## hexagonal Ti3Sn
GGA-PBE results
lattice constant a: 5.912 angstrom
c-axis lattice parameter: 4.757 angstrom
density: 6.051 g/cm^3
nearest-neighbor distance averaged over all atoms: 2.916 angstrom
minimum distance between any two atoms: 2.906 angstrom
experimental value: a = 5.916, c = 4.764 Å (D0_19, Ni3Sn type), density = 6 g/cm³

## MoRu2Al (Fm-3m), In(Al), sublattice concentration 1/8
r2SCAN meta-GGA results
lattice constant a: 6.112 angstrom
⟨d⟩ from the doped site to its 8 NNs: 2.714 angstrom
ΔV_atom/V_atom: 1.401 %

## HfGeSi4N8 (I-4)
GGA-PBEsol results
lattice constant a: 6.764 angstrom
c-axis lattice parameter: 6.602 angstrom

## MoWS4 (P-6m2), Cl substituting for S (next to 3 Mo), under -1% of biaxial strain in the (0001) plane, 1 in 16
rev-vdW-DF2 results
lattice constant a: 3.119 angstrom
c-axis lattice parameter: 12.47 angstrom
⟨d⟩ from the doped site to its 3 NNs: 2.515 angstrom
ΔV_atom/V_atom: 0.183 %

## β-Ge3N4 (P63/m)
GGA-PBEsol results
lattice constant a: 8.057 angstrom
c-axis lattice parameter: 3.084 angstrom
experimental value: a = 8.032 Å (powder diffraction)

## Mg2ZnS3 (P-3m1), Au(Zn), sublattice concentration 1/4
GGA-PBEsol results
lattice constant a: 3.646 angstrom
c-axis lattice parameter: 8.900 angstrom
⟨d⟩ from the doped site to its 6 NNs: 2.607 angstrom
ΔV_atom/V_atom: 1.885 %

## ordered GaSe0.5S0.5 (P3m1), Si(Ga) (site 4 of 4), sublattice concentration 1/16
PBE+D3(BJ) results
lattice constant a: 3.704 angstrom
c-axis lattice parameter: 15.54 angstrom
⟨d⟩ from the doped site to its 4 NNs: 2.270 angstrom
ΔV_atom/V_atom: -0.242 %

## LaSbTe (P4/nmm)
GGA-PBE results
lattice constant a: 4.423 angstrom
c-axis lattice parameter: 9.643 angstrom
density: 6.834 g/cm^3
nearest-neighbor distance averaged over all atoms: 3.214 angstrom
minimum distance between any two atoms: 3.128 angstrom
experimental value: a = 4.44 Å

## CuAu-ordered Al0.5In0.5As, Zn(In), sublattice concentration 1/8
GGA-PBEsol results
lattice constant a: 4.125 angstrom
c-axis lattice parameter: 5.867 angstrom
⟨d⟩ from the doped site to its 4 NNs: 2.448 angstrom
ΔV_atom/V_atom: -1.532 %

## RbC8 (P6/mmm)
DFT-LDA results
lattice constant a: 4.923 angstrom
c-axis lattice parameter: 5.435 angstrom
density: 2.643 g/cm^3
nearest-neighbor distance averaged over all atoms: 1.604 angstrom
minimum distance between any two atoms: 1.421 angstrom

## ErP (Fm-3m)
GGA-PBEsol results
remark: not the ground state
lattice constant a: 5.555 angstrom
density: 7.683 g/cm^3
nearest-neighbor distance averaged over all atoms: 2.777 angstrom
minimum distance between any two atoms: 2.777 angstrom
experimental value: a = 5.595 Å, density = 7.472 g/cm³ (X-ray)

## Bi2O2Te, (101) thin film, thickness t ≈ 8 Å (ordered-cell indices)
GGA-PBEsol results
lattice constant a: 3.967 angstrom
unit-cell edge length b: 13.23 angstrom
nearest-neighbor distance averaged over all atoms: 2.350 angstrom
separation of the outermost nuclei along the surface normal: 5.853 angstrom

## Cs2PtCl3F3 (Fmm2)
r2SCAN meta-GGA results
lattice constant a: 9.217 angstrom
unit-cell edge length b: 10.36 angstrom
c-axis lattice parameter: 9.881 angstrom

## ordered Mg0.5Zn0.5O (R-3m), Al(Zn), sublattice concentration 1/8
r2SCAN meta-GGA results
lattice constant a: 3.006 angstrom
c-axis lattice parameter: 29.41 angstrom
⟨d⟩ from the doped site to its 6 NNs: 1.968 angstrom
ΔV_atom/V_atom: 0.835 %

## ordered Sn0.5Si0.5O2 (Cmmm)
GGA-PBE results
lattice constant a: 6.326 angstrom
unit-cell edge length b: 6.503 angstrom
c-axis lattice parameter: 2.976 angstrom

## W3MoS6Se2 (Pm), Br(S) (site 5 of 6), sublattice concentration 1/12
PBE+D3(BJ) results
lattice constant a: 5.530 angstrom
unit-cell edge length b: 3.200 angstrom
c-axis lattice parameter: 12.48 angstrom
⟨d⟩ from the doped site to its 3 NNs: 2.657 angstrom
ΔV_atom/V_atom: 1.430 %

## CdHgSSe (P3m1)
DFT-LDA results
lattice constant a: 4.181 angstrom
c-axis lattice parameter: 6.849 angstrom
density: 6.790 g/cm^3
nearest-neighbor distance averaged over all atoms: 2.540 angstrom
minimum distance between any two atoms: 2.516 angstrom

## YGa2AlN4 (Pm)
GGA-PBEsol results
lattice constant a: 5.198 angstrom
unit-cell edge length b: 3.304 angstrom
c-axis lattice parameter: 5.853 angstrom
density: 5.144 g/cm^3
nearest-neighbor distance averaged over all atoms: 1.942 angstrom
average distance from Y to its 4 nearest neighbors: 2.197 angstrom

## GeBiSbTe4 (R3m)
rev-vdW-DF2 results
lattice constant a: 4.326 angstrom
c-axis lattice parameter: 41.17 angstrom

## Si3N4, (0001) thin film, with a thickness of about 7 Å
GGA-PBEsol results
lattice constant a: 7.627 angstrom
nearest-neighbor distance averaged over all atoms: 1.681 angstrom
separation of the outermost nuclei along the surface normal: 6.395 angstrom

## ZrTaCN (P3m1)
GGA-PBE results
lattice constant a: 3.139 angstrom
c-axis lattice parameter: 5.469 angstrom
density: 10.61 g/cm^3
nearest-neighbor distance averaged over all atoms: 2.242 angstrom
minimum distance between any two atoms: 2.210 angstrom

## TiTaWMo (Cmm2)
DFT-LDA results
lattice constant a: 3.159 angstrom
unit-cell edge length b: 4.509 angstrom
c-axis lattice parameter: 8.744 angstrom
density: 13.56 g/cm^3
nearest-neighbor distance averaged over all atoms: 2.673 angstrom
minimum distance between any two atoms: 2.645 angstrom

## cubic InAs (F-43m), P(As), sublattice concentration 1/16
GGA-PBE results
lattice constant a: 6.176 angstrom
⟨d⟩ from the doped site to its 4 NNs: 2.606 angstrom
ΔV_atom/V_atom: -0.699 %

## alpha-KHF2 (I4/mcm)
r2SCAN meta-GGA results
lattice constant a: 5.614 angstrom
c-axis lattice parameter: 6.728 angstrom
experimental value: a = 5.681, c = 6.824 Å (tetragonal)